First-principles data

Crystal & Space group & System & experimental value & Method & Remark & Result \\
\hline
cubic Cs$_2$NaFeCl$_6$ & - & - & ordered moment 3.4 μB (for Fe, 1.5 K, neutron powder diffraction) & r2SCAN+D4 & - & spin magnetic moment μ$_S$ on the iron atom 4.00 μ_B \\
Ta2AlC MAX phase & P63/mmc & - & shear modulus 121 GPa (polycrystal, experiment), Young's modulus 292 GPa (211 MAX phase), Poisson's ratio 0.2 (211 MAX phase) & PBE+D3 & - & G (polycrystalline average) 132 GPa; Young's modulus of a randomly oriented polycrystal 328 GPa; Poisson's ratio (polycrystalline average) 0.237; elastic constant C$_{11}$ 362 GPa; elastic constant C$_{12}$ 126 GPa; elastic constant C$_{13}$ 137 GPa \\
MoI2 & Cmce & - & volume 34.64 Å³/atom (diffraction) & r2SCAN & - & mean atomic volume 37.9 Å^3/atom \\
rutile MnF$_2$ & - & on the r2SCAN+U structure & formation enthalpy -795.5 kJ/mol (298 K) & RPA & from α-Mn and F₂ molecules & enthalpy of formation -2.91 eV per atom \\
Ti$_3$GeC$_2$ MAX phase & - & - & highest zone-centre phonon 664 cm⁻¹ (highest Raman-active mode, A1g, Raman spectroscopy) & rVV10 & without LO-TO splitting & highest Γ-point phonon frequency 643 cm^-1 \\
eulytine (Bi$_4$Si$_3$O$_{12}$) & - & - & - & vdW-DF3-opt2 & - & elastic constant C$_{33}$ 145 GPa; elastic constant C$_{44}$ 50.0 GPa; elastic constant C$_{66}$ 50.0 GPa \\
LaVO4 & P21/c & - & - & r2SCANh & the highest of several in any direction & long-wavelength LO phonon frequency ω$_{LO}$ 963 cm^-1 \\
rock-salt YS & Fm$\bar{3}$m & - & bulk modulus 93 GPa (powder, high-pressure energy-dispersive XRD) & PBEsol & - & bulk modulus 104 GPa \\
FeSi-type CoSi & - & - & - & r2SCAN & - & mean atomic volume 10.5 Å^3/atom \\
Cu & Fm$\bar{3}$m & - & volume 11.81 Å³/atom (diffraction) & PBEsol & - & mean atomic volume 11.3 Å^3/atom \\
Cs$_2$SnI$_6$ double perovskite & - & - & - & MS2 & without LO-TO splitting & highest Γ-point phonon frequency 162 cm^-1 \\
2H-GaS & - & on the r2SCAN+rVV10 structure & smallest direct gap 3.05 eV & evGW0 & - & calculated direct gap E$_g$^dir 3.28 eV \\
orthorhombic GeSe & - & - & smallest direct gap 1.15 eV (single crystal, room-temperature absorption) & LDA & - & calculated direct gap E$_g$^dir 0.65 eV \\
KH$_3$Se$_2$O$_6$ & Pbcn & - & optical gap 4.88 eV (single crystal, 293 K, optical absorption edge) & B3LYP & - & calculated band gap 6.67 eV \\
YCu2 & Imma & - & volume 18.07 Å³/atom (diffraction) & RPBE & - & mean atomic volume 18.7 Å^3/atom \\
Ru$_3$Sn$_7$ & Im$\bar{3}$m & - & volume 20.46 Å³/atom (293 K, diffraction) & MACE-MPA-0 (a learned potential that was trained on PBE), at its own relaxed structure and not DFT's & - & mean atomic volume 20.8 Å^3/atom \\
Pd$_2$Al & Pnma & - & - & optB86b-vdW & - & mean atomic volume 14.4 Å^3/atom \\
BiCuOSe & P4/nmm & - & longitudinal speed of sound 3290 m/s (298 K), transverse speed of sound 1900 m/s, Debye temperature 243 K (298 K, from elastic constants) & r2SCAN+rVV10 & - & sound velocity, longitudinal 3.96 km/s; shear-wave speed 2.03 km/s; Debye temp. 261 K \\
Bi$_3$(TeO$_6$)(BO$_3$) & P6$_3$ & - & - & r2SCAN0 & - & calculated band gap 5.12 eV \\
T1-Mo$_5$Si$_3$ & - & - & - & vdW-DF-cx & - & net spin moment 0.00 μB/atom \\
MnSiO$_3$ clinopyroxene & - & - & - & MS2 & - & elastic constant C$_{33}$ 257 GPa; elastic constant C$_{44}$ 56.5 GPa; elastic constant C$_{66}$ 44.9 GPa \\
AgTe & Pnma & - & band gap 0.73 eV (orthorhombic) & r2SCANh & - & calculated band gap 0.95 eV \\
forsterite (Mg$_2$SiO$_4$) & Pnma & - & band gap 8.4 eV (forsterite, single crystal) & vdW-DF2 & - & calculated band gap 4.61 eV \\
Fe2Mo3O8 & P63mc & - & a = 5.781, c = 10.06 Å (diffraction) & r2SCAN0 & - & unit-cell parameter a 5.724 Å; cell length c 10.095 Å \\